Formula  Space group  Case  Functional  Remark  Result  observed
TmPtScO5  C2/c  -  r2SCAN  4f moments left out  net magnetic moment μ 0.00 μB/atom  -
U-Co-Ni compound U4Co3Ni  R3m  (0001)-oriented surface  r2SCAN  -  surface energy γ 2.03 J/m2  -
NiYBO4  P-3m1  -  r2SCAN+U  -  volume 9.9 Å^3/atom  -
MnLiPo2  Pnnm  double counting: fixed, kelvin: 600  PBEsol+DMFT at 600 K with a fixed double counting  -  proportion of states on the magnetic ions at the poorer edge of the DMFT band gap, defined as 0 if the gap is absent or set by a broad band 0.00 %  -
CoBe2  I4/mmm  -  r2SCAN  -  formation energy from the elements -0.19 eV per atom  -
V3Sb2  Pna21  -  r2SCAN+rVV10  -  calculated E_gap 0.00 eV  V3Sb2 (R-3m): band gap = 0 eV (a metal, no gap)
CrRhAs  P-62m  -  r2SCAN  -  volume 14.9 Å^3/atom  volume = 14.58 Å³/atom (diffraction)
B6P  Cmcm  -  r2SCAN  -  elastic shear modulus 202 GPa; E-modulus 457 GPa  B6P (R-3m): Young's modulus = 454 GPa (polycrystal, nanoindentation); B6P (R-3m): shear modulus = 205 GPa (polycrystal, derived from nanoindentation modulus and X-ray bulk modulus)